{"compound": "YLiOTe", "space_group": "P3m1", "method": "MACE-MPA-0 (machine-learned potential)", "remark": "without LO-TO splitting", "top zone-centre optical mode [cm⁻¹]": 440}
{"compound": "GeHf2N4", "space_group": "P21/m", "method": "optB88-vdW", "calculated Eg^dir [eV]": 1.634}
{"compound": "RuNiGe2", "space_group": "P4/mmm", "system": "(001) in-plane biaxial strain of -1.5%", "method": "SevenNet-0 (machine-learned potential)", "lowest ω_opt(Γ) (< 0 if imaginary) [cm⁻¹]": -54.41}
{"compound": "Ti6Co7Ga16", "space_group": "Fm-3m", "method": "DFT-PBE", "E_f [eV per atom]": -0.37}
{"compound": "HfTe2", "system": "2D form", "method": "DFT-r2SCAN", "VBM depth below vacuum [eV]": 4.85}
{"compound": "In4Al2N3As3", "space_group": "Pmm2", "system": "-1% biaxial strain in the (001) plane", "method": "MACE-MPA-0 (machine-learned potential)", "remark": "doubtful: it relaxed to a cell whose proportions differ from the given one's by over 8%", "energy difference ΔE with respect to the unstrained lattice [meV per atom]": 0.631, "average in-plane normal stress (+ tensile, − compressive) [GPa]": -0.525}
{"compound": "Sr2RuSnO6", "space_group": "I4/m", "system": "-2.4% [100] uniaxial strain", "method": "MACE-MPA-0 (machine-learned potential)", "remark": "not the ground state", "volume [Å^3/atom]": 13.1}
{"compound": "SiGe3N4O2", "space_group": "P1", "system": "+0.8% [010] uniaxial strain", "method": "DFT-PBE", "energy difference ΔE with respect to the unstrained lattice [meV per atom]": 0.370, "uniaxial stress (tension positive) [GPa]": 1.219}
{"compound": "wurtzite GaN", "space_group": "P63mc", "system": "-2% uniaxial strain along [1-100]", "method": "DFT-PBEsol", "energy difference ΔE with respect to the unstrained lattice [meV per atom]": 4.174, "uniaxial stress (tension positive) [GPa]": -5.776}
{"compound": "Al3P2As", "space_group": "Imm2", "method": "DFT-r2SCAN", "E_f [eV per atom]": -0.71}
{"compound": "YSc4InN6", "space_group": "P4mm", "method": "MACE-MPA-0 (machine-learned potential)", "B0 [GPa]": 172}
{"compound": "Mn2NiHgAl4", "space_group": "Pmmm", "method": "DFT-PBE", "mass density [g/cm3]": 6.900, "average nearest-neighbor distance ⟨dNN⟩ [Å]": 2.617, "unit cell dimension a [Å]": 2.861, "lattice parameter b [Å]": 5.652, "lattice parameter c [Å]": 7.099, "mean Hg-site bond distance (CN = 12) [Å]": 2.827}
{"compound": "ScGe2SbTe5", "space_group": "P3m1", "method": "DFT (LDA)", "average electron effective mass [m₀]": 0.37}
{"compound": "Fe3Co2Ni", "space_group": "P4/mmm", "system": "(001) in-plane biaxial strain of -2.4%", "method": "PET-OMat-S (machine-learned potential)", "volume [Å^3/atom]": 11.4}
{"compound": "Cd5Zn3Se8", "space_group": "Cm", "method": "Stillinger-Weber (force field)", "B0 [GPa]": 59}
{"compound": "LiAgF2", "space_group": "R-3m", "method": "PBE0@PBE", "calculated Eg^dir [eV]": 5.669}
{"compound": "ScPb2NbO6", "space_group": "Pmm2", "system": "(010) in-plane biaxial strain of -1%", "method": "DFT-PBEsol", "calculated Eg^dir [eV]": 2.359, "expt.": "unstrained ScPb2NbO6 (alloy, Pm-3m): band gap = 3.2 eV (optical absorption edge)"}
{"compound": "CuSbS2", "space_group": "R3m", "method": "TPSS", "N(E) within ~0.2 eV of EF [states/eV per atom]": 0.559, "average Fermi velocity [10⁵ m/s]": 4.596}
{"compound": "Li2Ag3In3", "space_group": "Cm", "system": "(001) in-plane biaxial strain of +1.5%", "method": "PBE+D3(BJ)", "energy difference ΔE with respect to the unstrained lattice [meV per atom]": 2.715, "average in-plane normal stress (+ tensile, − compressive) [GPa]": 1.613}
{"compound": "cubic perovskite SrTiO3", "system": "+1.5% [001] uniaxial strain", "method": "DFT-PBE", "volume [Å^3/atom]": 12.3, "expt.": "unstrained SrTiO3 (Pm-3m): volume = 11.91 Å³/atom (diffraction)"}
{"compound": "tetradymite-type Sb2SeTe2", "method": "PBE+D3(BJ)", "remark": "without LO-TO splitting", "top zone-centre optical mode [cm⁻¹]": 180, "expt.": "highest zone-centre phonon = 168 cm⁻¹ (rhombohedral tetradymite-type, 300 K, polarised micro-Raman)"}
{"compound": "SnRuAs2", "space_group": "R3m", "method": "DFT-PBEsol", "unit cell dimension a [Å]": 4.027, "lattice parameter c [Å]": 20.20, "mass density [g/cm3]": 6.489, "average nearest-neighbor distance ⟨dNN⟩ [Å]": 2.433, "shortest As–neighbor distance in the first coordination shell [Å]": 2.358, "first-shell As bond distance (max.) [Å]": 2.653}
{"compound": "CsVAs2O8", "space_group": "C2/m", "method": "PBE+U", "largest on-site spin moment [μB]": 0.000}
{"compound": "HfTi3C2N2", "space_group": "Pmm2", "method": "RPBE", "N(E) within ~0.2 eV of EF [states/eV per atom]": 0.271}
{"compound": "BeIBr", "space_group": "Ima2", "system": "(001) in-plane biaxial strain of -3.6%", "method": "r2SCAN+D3(BJ)", "energy difference ΔE with respect to the unstrained lattice [meV per atom]": 6.886, "average in-plane normal stress (+ tensile, − compressive) [GPa]": -1.041}
{"compound": "B2PN", "system": "2D form, +1.5% in-plane biaxial strain", "method": "MACE-MPA-0 (machine-learned potential)", "remark": "doubtful: it relaxed to a cell whose proportions differ from the given one's by over 8%", "lowest ω_opt(Γ) (< 0 if imaginary) [cm⁻¹]": 113.5}
{"compound": "ordered GaP0.75As0.25", "space_group": "P3m1", "method": "rSCAN", "calculated VBM–CBM gap [eV]": 1.28, "expt.": "GaP0.75As0.25 (alloy, F-43m): band gap = 2.12 eV (300 K, indirect, single-crystal epitaxial film, optical measurement)"}
{"compound": "HfN", "space_group": "P63/mmc", "system": "-3% (0001) biaxial strain, out-of-plane dimension fixed", "method": "DFT-PBEsol", "calculated VBM–CBM gap [eV]": 0.00, "expt.": "unstrained HfN (Fm-3m): band gap = 0 eV (a metal, no gap)"}
{"compound": "TaGeSi", "space_group": "I4mm", "system": "-2% [110] uniaxial strain", "method": "DFT-PBE", "average strain perpendicular to the loading direction [%]": 0.247}
{"compound": "TiVCo2", "space_group": "Pmm2", "system": "-1.2% biaxial strain in the (001) plane", "method": "PET-OMAD-S (machine-learned potential)", "energy difference ΔE with respect to the unstrained lattice [meV per atom]": 3.828, "average in-plane normal stress (+ tensile, − compressive) [GPa]": -4.393}
{"compound": "Hf2Ti3B2C3", "space_group": "Cm", "method": "PET-OMat-S (machine-learned potential)", "volume [Å^3/atom]": 11.8}
{"compound": "ordered Zr0.5Ti0.5Ge", "space_group": "Pmma", "method": "DFT-PBE", "volume [Å^3/atom]": 17.9}